Simulation summary

1. cubic lead hafnate in Pm$\bar{3}$m, cubic: DFT-r2SCAN (remark: doubtful) volume 14 Å³ per atom; vs experiment: PbHfO3 (Pbam): volume = 14.10 Å³/atom (100 K, diffraction)
2. AlPO4 in I-4, +2.4% uniaxial strain along [110]: AM05 volume 15 Å³ per atom; vs experiment: unstrained AlPO4 (P3121): volume = 12.89 Å³/atom (diffraction)
3. titanium nitride, ε$_{biax}$ = +1% in the (001) plane: MEAM (force field) volume 10 Å³ per atom; vs experiment: unstrained TiN (Fm-3m): volume = 9.49 Å³/atom (diffraction)
4. Sb$_2$Se$_2$Te in R3m, rhombohedral, ε$_{biax}$ = +2% in the (0001) plane: PET-MAD-S 1.6+D3(BJ) (machine-learned potential) volume 29 Å³ per atom; vs experiment: unstrained Sb2Se2Te (R3m): volume = 28.79 Å³/atom (diffraction)
5. L10 HgPd: DFT-r2SCAN volume 18 Å³ per atom; vs experiment: volume = 16.91 Å³/atom (diffraction)
6. Cd2ZnS2Se in Imm2, +3% uniaxial strain along [100]: PET-OMat-S (machine-learned potential) volume 25 Å³ per atom
7. GeSb$_2$Se$_4$ in I$\bar{4}$m2, tetragonal: DFT-PBEsol volume 25 Å³ per atom
8. InTaAs in C2, monoclinic: DFT-PBEsol volume 19 Å³ per atom
9. SrKCO$_3$F in P$\bar{6}$m2, hexagonal: DFT-PBEsol volume 16 Å³ per atom; vs experiment: volume = 16.07 Å³/atom (293 K, diffraction)
10. SnO2 in R32: MACE-MPA-0 (machine-learned potential) volume 27 Å³ per atom; vs experiment: SnO2 (P42/mnm): volume = 11.97 Å³/atom (diffraction)
11. Sn$_2$ScNaO$_6$ in I$\bar{4}$2m, tetragonal: MACE-MPA-0 (machine-learned potential) volume 12 Å³ per atom
12. Al5P3Sb2 in R3m: PET-MAD-S 1.6+D3(BJ) (machine-learned potential) volume 24 Å³ per atom
13. RuFeTe4 in P2/m: DFT (LDA) volume 21 Å³ per atom
14. SiSn in Pmma, -2.4% biaxial strain in the (001) plane: GFN1-xTB (tight binding) volume 26 Å³ per atom
15. hafnium silicate in Ima2, orthorhombic, uniaxially strained by +0.5% along [100]: SevenNet-0 (machine-learned potential) volume 26 Å³ per atom; vs experiment: unstrained HfSiO4 (I41/amd): volume = 10.73 Å³/atom (diffraction)
16. Pt$_5$Er in P6/mmm, hexagonal, uniaxially strained by -1.6% along [11$\bar{2}$0]: MACE-MPA-0 (machine-learned potential) volume 18 Å³ per atom
17. Ge2STe in Cm, -3% uniaxial strain along [010]: DFT-PBEsol volume 23 Å³ per atom
18. Ag$_5$In$_3$O$_4$ in C2/m, monoclinic, under an applied pressure of 5 GPa: MACE-MPA-0 (machine-learned potential) volume 16 Å³ per atom
19. SnCuNi$_2$ in F$\bar{4}$3m, cubic, under an applied pressure of 3 GPa: DFT (LDA) volume 12 Å³ per atom; vs experiment: SnCuNi2 (Fm-3m) at ambient pressure: volume = 13.05 Å³/atom (diffraction)
20. ZrSi$_3$O$_8$ in P$\bar{4}$m2, tetragonal, ε$_{biax}$ = +1.5% in the (001) plane: DFT-PBEsol volume 20 Å³ per atom
21. Hg$_3$CdTe$_4$ in P$\bar{4}$3m, cubic: DFT-r2SCAN volume 36 Å³ per atom
22. AlGaNSb in Pmm2, orthorhombic: PET-OMat-S (machine-learned potential) volume 19 Å³ per atom
23. Cu$_5$Ag$_2$Mn$_3$ in P4/mmm, tetragonal: MACE-MPA-0 (machine-learned potential) volume 14 Å³ per atom
24. gold(I) iodide in P6$_3$mc, hexagonal: DFT-r2SCAN volume 34 Å³ per atom; vs experiment: AuI (P42/ncm): volume = 32.48 Å³/atom (diffraction)